First-principles data

LuPtNiSi2 in I4mm; revPBE; formation energy: -0.75 eV per atom
h-BN in P63/mmc, initial symmetry P63/mmc; PET-MAD-S 1.6 (machine-learned potential) (remark: doubtful: it includes the strain energy of another functional's geometry); formation energy: -1.40 eV per atom [expt.: formation enthalpy -250 kJ/mol (298 K, NIST-JANAF thermochemical tables)]
WMo3Te8 in Pmm2; PBE+rVV10L (remark: doubtful); hole mass (harmonic mean over directions): 1.433 m_e
Zr2TiPtSi4 in Pm, +2% isotropic strain within the (001) plane; PET-MAD-S 1.6 (machine-learned potential); volume: 16.9 Å³ per atom
PbSb2Te4, sheet; PBEsol; mean in-plane Young's modulus of the sheet: 76.56 N/m
fcc Ca in Fm-3m, under 2 GPa pressure; MEAM (force field); volume: 39.8 Å³ per atom [expt.: Ca (Fm-3m) at ambient pressure: volume 43.93 Å³/atom (298 K, diffraction)]
Ge2Fe2O5 in P-3m1; LDA (remark: doubtful: it includes the strain energy of another functional's geometry); formation energy: -1.14 eV per atom
BaSrTiZrO6 in Pmmm; SevenNet-0 (machine-learned potential) (remark: without LO-TO splitting); highest zone-center phonon frequency: 759 cm⁻¹
YGaAl4N6 in Cm, +1% biaxial strain in the (001) plane, other dimensions held; PBE (remark: doubtful); hole mass (harmonic mean over directions): 2.215 m_e
Hf3S4Se2 in P-3m1; PBE+D3(BJ); volume: 22.4 Å³ per atom
NaLuS2 in R-3m; HSE06@PBE; calculated smallest direct gap: 4.435 eV
InAl4P3As2 in R3m; r²SCAN; calculated band gap: 1.65 eV